Computed values

Calculations on Zn4OTe3 in P-43m (+3% biaxial strain in the (001) plane) with PET-OMAD-S (machine-learned potential) yield a lowest zone-center optical phonon frequency (negative if imaginary) of 58.14 cm⁻¹.
Calculations on hexagonal ZrAl2 in P6/mmm (-1.5% uniaxial strain along [1-100]) with DFT (r2SCAN) (remark: without LO-TO splitting) yield a maximum zone-center phonon frequency (no LO-TO splitting) of 428 cm⁻¹.
Calculations on vacancy-ordered double perovskite Cs2TeBr6 in Fm-3m with DFT (r2SCAN) (remark: without LO-TO splitting) yield a maximum zone-center phonon frequency (no LO-TO splitting) of 188 cm⁻¹.
Calculations on rhombohedral Zn3S2Se in R3m with DFT-PBEsol yield a static dielectric constant κ of 9.
With hybrid DFT (HSE06), we obtain for tetragonal Al2PSb in P-4m2 (-1% biaxial strain in the (110) plane) a computed smallest direct gap of 1.183 eV.
Calculations on tetragonal NbPdZn2 in P4/mmm with hybrid DFT (HSE06) yield a lowest zone-center optical phonon frequency (negative if imaginary) of 122.3 cm⁻¹.
Calculations on hexagonal IrZn2Ge in P63/mmc with SevenNet-l3i5 (machine-learned potential) yield a C44 of 18.73 GPa, a Poisson's ratio ν_H in the Hill approximation of 0.414, a polycrystalline longitudinal elastic wave velocity v_l of 3.762 km s⁻¹, a transverse elastic wave velocity in the polycrystal of 1.443 km s⁻¹ and a Debye characteristic temperature from elastic data of 194.4 K.
With DFT (r2SCAN), we obtain for trigonal SrMgZn2Ge2 in P-3m1 (-0.8% biaxial strain in the (0001) plane) an atomic volume of 21 Å^3/atom.
With GLLB-SC, we obtain for stannite Cu2ZnGeS4 in I-42m (-0.5% biaxial strain in the (001) plane) a computed E_gap of 1.6 eV. Measurements on unstrained Cu2ZnGeS4 (stannite, I-42m) find a band gap of 2.25 eV (300 K, direct).
Calculations on Zr2PdBi3 in P-4m2 with r2SCAN+SOC yield an E_form of -0.4 eV/atom.
With DFT (r2SCAN), we obtain for tetragonal Li2LaAlO4 in I-42m (+2.4% biaxial strain in the (110) plane) a static dielectric constant κ of 14.
With DFT (LDA), we obtain for tetragonal TiAg in P4/mmm an atomic volume of 16 Å^3/atom. Measurements on it find a volume of 17.17 Å³/atom (diffraction).
With hybrid DFT (HSE06), we obtain for C15 Laves phase TaV2 a lowest zone-center optical phonon frequency (negative if imaginary) of 18.77 cm⁻¹.
Calculations on trigonal Sc6Sn2O in P-3m1 with DFT-PBEsol yield a K_0 of 88 GPa.
Calculations on rhombohedral NaSr2RbCl6 in R3 with DFT (LDA) (remark: doubtful: it includes the strain energy of another functional's geometry) yield an E_form of -2.4 eV/atom.
With DFT-PBEsol, we obtain for tetragonal Sc8CuRuRh2 in I4/mmm a computed E_gap of 0.0 eV.